Computed values

At the PBE+D3(BJ) level, Zn2BiBr (R3m) shows a crystal density of 5.724 g/cm³, an average nearest-neighbor distance of 2.677 Å, a lattice parameter a of 4.541 Å, a cell length c of 20.45 Å and an avg. NN distance at the Bi site (4 neighbors) of 2.633 Å.
At the PBE level, MgHg3Ti2Se8 (C2) shows a crystal density of 5.560 g/cm³, an average nearest-neighbor distance of 2.494 Å, a lattice parameter a of 8.319 Å, a cell parameter along the b axis of 11.69 Å, a cell length c of 8.314 Å and a lattice parameter β (conventional cell) of 90.03 deg.
At the PBEsol level, InAl5P6 (P3m1) shows a crystal density of 2.839 g/cm³, an average nearest-neighbor distance of 2.383 Å, a lattice parameter a of 3.906 Å, a cell length c of 19.28 Å and a first-shell ⟨d⟩ at the P site of 2.393 Å.
According to r2SCAN, HgAsSe2 (R-3m) has a crystal density of 7.782 g/cm³, an average nearest-neighbor distance of 2.801 Å, a lattice parameter a of 3.966 Å, a cell length c of 20.38 Å and an avg. NN distance at the Hg site (6 neighbors) of 2.961 Å.
At the PBEsol level, TiO2 (P42/nmc) shows a crystal density of 4.573 g/cm³, an average nearest-neighbor distance of 1.891 Å, a lattice parameter a of 3.366 Å, a cell length c of 5.120 Å and an avg. NN distance at the Ti site (4 neighbors) of 1.891 Å. When TiO2 (rutile, P42/mnm) is measured, the density is 4.26 g/cm³ (specific gravity).
At the PBEsol level, NaSbTe2 (P4/mmm) shows a crystal density of 5.669 g/cm³, an average nearest-neighbor distance of 3.052 Å, a lattice parameter a of 4.381 Å, a cell length c of 6.103 Å and a minimum Na–neighbor distance d_min of 3.052 Å. Measurements on NaSbTe2 (cubic, Fm-3m) find a density of 5.24 g/cm³ (X-ray density, metastable, quenched).
At the PBE level, ZrGa3 (I4/mmm) shows a crystal density of 7.090 g/cm³, an average nearest-neighbor distance of 2.770 Å, a lattice parameter a of 3.918 Å, a cell length c of 9.166 Å and an avg. NN distance at the Zr site (12 neighbors) of 2.933 Å. Measurements on it find a = 3.971, c = 8.729 Å (diffraction).
According to PBEsol, CrGe2Se3 (Immm) has a crystal density of 5.952 g/cm³, an average nearest-neighbor distance of 2.672 Å, a lattice parameter a of 3.849 Å, a cell parameter along the b axis of 5.456 Å, a cell length c of 11.54 Å and an avg. NN distance at the Cr site (6 neighbors) of 2.654 Å.
At the r2SCAN level, CsCl-type lithium auride (+2% biaxial strain parallel to (111)) shows a crystal density of 11.26 g/cm³ and an out-of-plane strain ε_⊥ for the (111) orientation of -0.999 %.
At the PBEsol level, In2Al2PAs3 (Pmm2) shows a crystal density of 4.533 g/cm³, an average nearest-neighbor distance of 2.469 Å, a lattice parameter a of 4.124 Å, a cell parameter along the b axis of 8.224 Å, a cell length c of 5.825 Å and an avg. NN distance at the As site (4 neighbors) of 2.542 Å.
At the PBE+D3(BJ) level, BiSbSeTe2 (C2/m) (ordered, space group C2/m, 67% unlike pairs) shows a crystal density of 7.219 g/cm³, an average nearest-neighbor distance of 2.997 Å, a lattice parameter a of 19.79 Å, a cell parameter along the b axis of 4.237 Å, a cell length c of 7.353 Å and a lattice parameter β (conventional cell) of 97.04 deg.
At the PBE level, Ge13C3 (Cm) shows a crystal density of 5.268 g/cm³, an average nearest-neighbor distance of 2.231 Å, a lattice parameter a of 24.96 Å, a cell parameter along the b axis of 3.773 Å, a cell length c of 6.589 Å and a lattice parameter β (conventional cell) of 95.12 deg.
According to PBEsol, LiMg7 (P-6m2) has a crystal density of 1.669 g/cm³, an average nearest-neighbor distance of 3.117 Å, a lattice parameter a of 6.341 Å, a cell length c of 5.059 Å and an avg. NN distance at the Li site (12 neighbors) of 3.140 Å.
According to rev-vdW-DF2, PbTl2C2 (P-3m1) has a crystal density of 10.98 g/cm³, an average nearest-neighbor distance of 2.530 Å, a lattice parameter a of 3.627 Å, a cell length c of 8.494 Å and an avg. NN distance at the Pb site (6 neighbors) of 2.510 Å.
According to PBEsol, niobium(III) nitride (NbN) (Fm-3m) has a crystal density of 8.460 g/cm³, an average nearest-neighbor distance of 2.189 Å, a lattice parameter a of 4.378 Å and an avg. NN distance at the Nb site (6 neighbors) of 2.189 Å. Experimentally, it has a density of 8.4 g/cm³ (NaCl type) and a = 4.41 Å (NaCl type (B1)).
According to r2SCAN, HfTa3Al2C2 (P3m1) has a crystal density of 11.25 g/cm³, an average nearest-neighbor distance of 2.357 Å, a lattice parameter a of 3.112 Å, a cell length c of 14.06 Å and an avg. NN distance at the Ta site (3 neighbors) of 2.185 Å.
At the PBEsol level, NbTaZr2Si4 (Pmmm) shows a crystal density of 7.159 g/cm³, an average nearest-neighbor distance of 2.635 Å, a lattice parameter a of 3.714 Å, a cell parameter along the b axis of 4.714 Å, a cell length c of 7.534 Å and an avg. NN distance at the Zr site (12 neighbors) of 2.888 Å.
According to r2SCAN, CSiO4 (Imm2) has a crystal density of 2.340 g/cm³, an average nearest-neighbor distance of 1.428 Å, a lattice parameter a of 4.814 Å, a cell parameter along the b axis of 7.538 Å, a cell length c of 8.143 Å and an avg. NN distance at the C site (4 neighbors) of 1.374 Å.
According to PBE, lutetium orthotantalate (LuTaO4) (P2/c) has a crystal density of 9.138 g/cm³, an average nearest-neighbor distance of 1.982 Å, a cell parameter along the b axis of 5.772 Å, a cell length c of 5.262 Å, a lattice parameter β (conventional cell) of 93.50 deg and an avg. NN distance at the Lu site (8 neighbors) of 2.454 Å. In the lab, it shows a = 5.237, b = 5.424, c = 5.058 Å (M'-type fergusonite, P2/a, ceramic, P2/a setting, powder XRD, on the paper's own axes). In the lab, LuTaO4 (phase not stated) shows a density of 9.75 g/cm³.
At the PBE level, Zr2SnPtS8 (C2/m) (C2/m order with 33% unlike pairs) shows a crystal density of 4.475 g/cm³, an average nearest-neighbor distance of 2.515 Å, a lattice parameter a of 12.87 Å, a cell parameter along the b axis of 7.332 Å, a cell length c of 12.47 Å and a lattice parameter β (conventional cell) of 108.4 deg.
According to PBE, WVO4 (I-4m2) has a crystal density of 6.778 g/cm³, an average nearest-neighbor distance of 1.966 Å, a lattice parameter a of 3.912 Å, a cell length c of 9.565 Å and an avg. NN distance at the W site (6 neighbors) of 1.966 Å.
According to r2SCAN, Sb2Os2O7 (Fd-3m) has a crystal density of 9.289 g/cm³, an average nearest-neighbor distance of 2.055 Å, a lattice parameter a of 10.17 Å and an avg. NN distance at the Sb site (2 neighbors) of 2.202 Å.
According to PBE, TiVO4 (I-4m2) (relaxed from F222) has a crystal density of 3.984 g/cm³, an average nearest-neighbor distance of 1.927 Å, a lattice parameter a of 3.767 Å, a cell length c of 9.567 Å and a minimum V–neighbor distance d_min of 1.919 Å.
At the PBE+D3(BJ) level, MoTiSTe3 (P3m1) shows a crystal density of 6.739 g/cm³, an average nearest-neighbor distance of 2.623 Å, a lattice parameter a of 3.493 Å and an avg. NN distance at the Ti site (3 neighbors) of 2.406 Å.
According to PBE, AlGaP2 (R3m) has a crystal density of 3.154 g/cm³ and an average nearest-neighbor distance of 2.383 Å.
According to PBE+D3(BJ), InSbSe2Te (R3m) has a crystal density of 6.376 g/cm³, an average nearest-neighbor distance of 2.845 Å, a lattice parameter a of 4.080 Å, a cell length c of 28.30 Å and an avg. NN distance at the In site (6 neighbors) of 2.813 Å.
According to r2SCAN, RuO2 (P42/mnm) has a crystal density of 7.064 g/cm³, an average nearest-neighbor distance of 1.936 Å, a lattice parameter a of 4.483 Å, a cell length c of 3.113 Å and a minimum Ru–neighbor distance d_min of 1.936 Å. Experimentally, it has a density of 6.97 g/cm³ (rutile) and a = 4.51, c = 3.11 Å (tetragonal).
According to PBE, InAg4Cd2Sn (R-3m) has a crystal density of 8.924 g/cm³, an average nearest-neighbor distance of 2.936 Å, a lattice parameter a of 4.922 Å, a cell length c of 23.68 Å and an avg. NN distance at the In site (8 neighbors) of 2.980 Å.
According to PBE, Y2InN3 (P-3m1) has a crystal density of 6.550 g/cm³, an average nearest-neighbor distance of 2.410 Å, a lattice parameter a of 3.453 Å, a cell length c of 8.217 Å and an avg. NN distance at the Y site (6 neighbors) of 2.426 Å.
At the PBEsol level, HfTiIr4 (F-43m) shows a crystal density of 17.26 g/cm³, an average nearest-neighbor distance of 2.714 Å, a lattice parameter a of 7.263 Å and an avg. NN distance at the Hf site (16 neighbors) of 3.045 Å.
At the r2SCAN level, ScCN (C2/m) shows a crystal density of 3.368 g/cm³, an average nearest-neighbor distance of 1.629 Å, a lattice parameter a of 6.148 Å, a cell parameter along the b axis of 3.454 Å, a cell length c of 6.603 Å and a lattice parameter β (conventional cell) of 93.41 deg.
At the PBE level, EuSnNSb (P3m1) shows a crystal density of 6.840 g/cm³, an average nearest-neighbor distance of 2.415 Å, a lattice parameter a of 3.711 Å, a cell length c of 8.273 Å and a first-shell ⟨d⟩ at the Sb site of 2.898 Å.